Calculated properties

Task: estimate the r²SCAN result for TiCu4Al (F-43m, no. 216).
Answer: heat of formation -0.13 eV atom⁻¹

Q: What does PET-OMAD-S (machine-learned potential) give for ZrTi3Ta4Si4 (Amm2) (remark: doubtful: the cell and its end members may not have kept one structure)?
A: The E_mix (ref. ZrTaSi and TiTaSi, both I4/mmm) is 12.04 meV atom⁻¹.

Task: estimate the HISS+SOC result for La2InNiB2N2 (P-4m2, no. 115).
Answer: mean density of states in a window of roughly ±0.2 eV centred on EF 0.251 states/eV per atom

Task: estimate the PET-OMat-S+D3(BJ) (machine-learned potential) result for AsSeBr (P3m1, no. 156).
Answer: shear modulus (VRH average) 9.14 GPa, polycrystalline Young's modulus (Hill) 23.05 GPa, c11 65.62 GPa, c12 19.46 GPa, c13 2.84 GPa and c33 12.50 GPa

Task: estimate the HSE06 result for Cd2GeO4 (I-42m, no. 121).
Answer: atomic volume 16.4 Å3/atom
In the lab, Cd2GeO4 (Pnma) shows a volume of 13.54 Å³/atom (diffraction).

Task: estimate the r²SCAN result for Hf3TiIr4 (Imm2) (-1% biaxial strain in the (100) plane).
Answer: mean density of states in a window of roughly ±0.2 eV centred on EF 0.612 states/eV per atom, E_strain 4.697 meV atom⁻¹ and average in-plane normal stress (+ tensile, − compressive) -4.491 GPa

Task: estimate the CHGNet 0.3.0+D3(BJ) (machine-learned potential) result for SC16 GaAs (under biaxial strain of +0.75% in the (111) plane).
Answer: lowest q = 0 optical phonon frequency ν_opt (minus sign if imaginary) 46.96 cm⁻¹

Task: estimate the r²SCAN result for wurtzite BAs (-1.5% uniaxial strain parallel to [0001]).
Answer: theoretical direct gap Eg,dir 2.267 eV
Experimentally, unstrained BAs (F-43m) has a smallest direct gap of 4.12 eV (298 K, ellipsometry).

Task: estimate the r²SCAN result for Y2Cu2Te (P-6m2, no. 187).
Answer: mean density of states in a window of roughly ±0.2 eV centred on EF 0.596 states/eV per atom, intraband plasma frequency ωp (isotropic average) 3.283 eV, free-carrier plasma energy in the ab plane 3.905 eV, Drude plasma frequency for light polarized along c 1.356 eV, orientation-averaged ρλ product 19.80 10⁻¹⁶ Ω m² and resistivity–mean free path product in the basal plane 14.70 10⁻¹⁶ Ω m²

Q: What does HSE06 give for Cu2Ga2Se3S (C2, no. 5)?
A: The theoretical energy band gap is 1.55 eV.
Experiment gives CuGaS0.5Se1.5 (alloy, I-42d) an optical gap of 1.67 eV (absorption).

Q: What does HSE06 give for Mg2VO4 (C2/m, no. 12)?
A: The mean interatomic distance between magnesium and its 5 nearest neighbouring atoms is 2.016 angstrom.

Task: estimate the r²SCAN result for TiHfZr2 (P4/mmm, no. 123) (keeping the ScHfZr2 lattice).
Answer: mean density of states in a window of roughly ±0.2 eV centred on EF 1.632 states/eV per atom, average Fermi velocity 3.435 10⁵ m/s, intraband plasma frequency ωp (isotropic average) 5.250 eV, free-carrier plasma energy in the ab plane 5.311 eV, Drude plasma frequency for light polarized along c 5.124 eV and orientation-averaged ρλ product 7.170 10⁻¹⁶ Ω m²

Q: What does r²SCAN give for FeCo2Ga (Fm-3m, no. 225) (-1.5% uniaxial strain parallel to [111])?
A: The theoretical energy band gap is 0.00 eV.
Experimentally, unstrained FeCo2Ga (Fm-3m) has a band gap of 0 eV (metallic, no gap).

Q: What does DD-PBE0 give for KSbF6 (Fm-3m, no. 225)?
A: The theoretical energy band gap is 13.28 eV.

Task: estimate the r²SCAN result for Ta3B4 (Immm, no. 71).
Answer: lowest q = 0 optical phonon frequency ν_opt (minus sign if imaginary) 142.6 cm⁻¹

Task: estimate the RPA@PBEsol result for WV (Pm-3m, no. 221) (remark: doubtful: it includes the strain energy of another functional's geometry).
Answer: heat of formation -0.04 eV atom⁻¹

Q: What does HSE06 give for TaNb2CN2 (Amm2) (remark: doubtful: it includes the strain energy of another functional's geometry)?
A: The heat of formation is -0.96 eV atom⁻¹.

Q: What does LDA give for SnMgSe2 (P63mc) (remark: doubtful: the differences between the cells may be largely numerical noise or rounding)?
A: The lowest q = 0 optical phonon frequency ν_opt (minus sign if imaginary) is 16.78 cm⁻¹.

Q: What does r²SCAN+D4 give for BaCa3Te4 (P4/mmm)?
A: The atomic volume is 35.4 Å3/atom.

Task: estimate the SG4 result for Ga4N2PAs (Pm, no. 6).
Answer: atomic volume 16.0 Å3/atom

Q: What does HISS give for WAlS4 (Cmmm, no. 65)?
A: The mean density of states in a window of roughly ±0.4 eV centred on EF is 0.372 states/eV per atom.

Q: What does AM05 give for In2Ge2O7 (P21/c, no. 14) (remark: doubtful: it includes the strain energy of another functional's geometry)?
A: The heat of formation is -1.59 eV atom⁻¹.

Q: What does HSE06 give for HfCrAg (P4/nmm, no. 129) (keeping the HfNbAg lattice) (remark: without LO-TO splitting)?
A: The maximum zone-center phonon frequency (no LO-TO splitting) is 282 cm⁻¹.

Task: estimate the PBEsol+D3 result for Mg4ZnCdSe6 (P1, no. 1) (remark: doubtful: it includes the strain energy of another functional's geometry).
Answer: E_mix (ref. Mg2CdSe3 and Mg2ZnSe3, both Cc) 2.214 meV atom⁻¹

Task: estimate the rMS-RPBEl result for Sc2N (P63mc, no. 186).
Answer: heat of formation -1.17 eV atom⁻¹

Q: What does DD-PBE0+SOC give for BeHgSi2P4 (I-4, no. 82)?
A: The theoretical energy band gap is 1.68 eV.

Task: estimate the PBEsol result for Rb2PdSe2 (Immm, no. 71) (remark: doubtful).
Answer: static relative permittivity 10.0

Task: estimate the r²SCAN result for V3Mo3Ge2Si (P-62m, no. 189) (keeping the Ti3Mo3Ge2Si lattice).
Answer: ⟨dNN⟩ 2.573 angstrom and average of the 13 shortest interatomic distances from the V site 2.896 angstrom

Task: estimate the MS-B86bl result for Ag4SrAs2 (R-3m, no. 166).
Answer: atomic volume 21.0 Å3/atom

Q: What does PET-MAD-S 1.6 (machine-learned potential) give for Sr2SH2 (I4/mmm, no. 139)?
A: The c44 is 16.71 GPa, the Voigt-Reuss-Hill Poisson ratio ν_VRH is 0.257, the aggregate compressional wave velocity VP is 4.830 km/s, the speed of sound (shear waves, polycrystal) is 2.761 km/s and the elastic-constant Debye temperature TD is 343.2 K.

Q: What does PET-MAD-S 1.6 (machine-learned potential) give for Ni3Sn (I4/mmm) (-3% biaxial strain in the (110) plane)?
A: The atomic volume is 12.2 Å3/atom.
Experimentally, unstrained Ni3Sn (Fm-3m) has a volume of 13.37 Å³/atom (diffraction).

Q: What does PBEsol give for Ni2Al2Ge (P-3m1) (remark: without LO-TO splitting)?
A: The maximum zone-center phonon frequency (no LO-TO splitting) is 373 cm⁻¹.